DFT results

Within HSE06 hybrid DFT, YbAsO$_{4}$ in I4$_{1}$/amd (-3% uniaxial strain along [001]) (remark: 4f levels left out) is found to have a calculated smallest direct gap of 6.188 eV, a hole mass (harmonic mean over directions) of 2.551 m_e, an energy relative to the unstrained cell of 11.20 meV/atom and a uniaxial stress, positive in tension of -9.564 GPa.
AgPtO$_{2}$ in P2/m was studied in HSE06 hybrid DFT, where its calculated smallest direct gap equals 1.999 eV.
P$_{2}$Se$_{3}$ in P-3m1 (on the lattice of As2Se3) was studied in HSE06+D3(BJ), where its calculated smallest direct gap equals 0.782 eV.
3R-Lu$_{2}$CCl$_{2}$ was studied in TASK, where its calculated smallest direct gap equals 1.860 eV.
Al$_{4}$In$_{2}$As$_{5}$Sb in P3m1 (+0.5% biaxial strain in the (0001) plane) was studied in HSE06 hybrid DFT, where its calculated smallest direct gap equals 1.127 eV, its hole mass (harmonic mean over directions) equals 0.260 m_e, its energy relative to the unstrained cell equals 0.555 meV/atom and its mean in-plane stress, positive in tension equals 0.713 GPa.
rock-salt SrO in Fm-3m (+1% biaxial strain in the (110) plane) was studied in DD-r2SCANH, where its calculated smallest direct gap equals 5.989 eV. Experiment gives SrO (Fm-3m) a smallest direct gap of 5.79 eV (at X, at an unstated temperature, by optical measurements, on a single crystal).
half-Heusler PbNiTi was studied in DFT-LDA, where its calculated smallest direct gap equals 1.214 eV.
CaCsSbCl$_{6}$ in P312 was studied in HSE06 hybrid DFT, where its calculated smallest direct gap equals 4.461 eV and its median energy of the optical transitions equals 9.135 eV.
Within DFT (PBEsol), scheelite WSrO$_{4}$ (-2.4% biaxial strain in the (110) plane) is found to have a calculated smallest direct gap of 4.239 eV.
Within GLLB-SC, chalcopyrite GaAgS$_{2}$ is found to have a calculated smallest direct gap of 2.308 eV. Measurements on GaAgS2 (I-42d) find a band gap of 2.55 eV (chalcopyrite).
Within HSE06 hybrid DFT, Pb$_{3}$Mg$_{2}$S$_{3}$Se$_{2}$ in Imm2 (-1% biaxial strain in the (001) plane) is found to have a calculated smallest direct gap of 1.029 eV, an energy relative to the unstrained cell of 1.790 meV/atom and a mean in-plane stress, positive in tension of -1.145 GPa.
Within r2SCAN meta-GGA, ordered GaP$_{0.875}$As$_{0.125}$ in Fmm2 is found to have a calculated smallest direct gap of 1.866 eV.
Within HSE06+D3, C$_{4}$F$_{6}$ in R-3m (at 6 GPa) is found to have a calculated smallest direct gap of 7.495 eV.
C40 MoSi$_{2}$ (+1.6% biaxial strain in the (10-10) plane, other dimensions held) was studied in HSE06 hybrid DFT, where its calculated smallest direct gap equals 1.120 eV, its energy relative to the unstrained cell equals 11.79 meV/atom and its mean in-plane stress, positive in tension equals 8.858 GPa.
Within OFR2, Sc4GaN5 in I-4m2 (on the lattice of In4GaN5) is found to have a calculated smallest direct gap of 2.367 eV.
Within HISS, SnAu$_{2}$BaTe$_{3}$Se in P1 is found to have a calculated smallest direct gap of 1.486 eV and a hole mass (harmonic mean over directions) of 0.561 m_e.